{"formula": "MoTaV2O8", "sg": "Cm", "xc": "DFT-PBE", "theoretical density [g/cm³]": 5.494, "⟨d_NN⟩ [Å]": 1.897, "length of lattice vector a [Å]": 12.41, "b [Å]": 3.853, "unit-cell parameter c [Å]": 6.689, "conventional unit-cell parameter β [°]": 106.8}
{"formula": "Co", "sg": "Fm-3m", "xc": "revPBE", "volume [A^3/atom]": 11.2, "measured": "volume 11.17 Å³/atom (diffraction)"}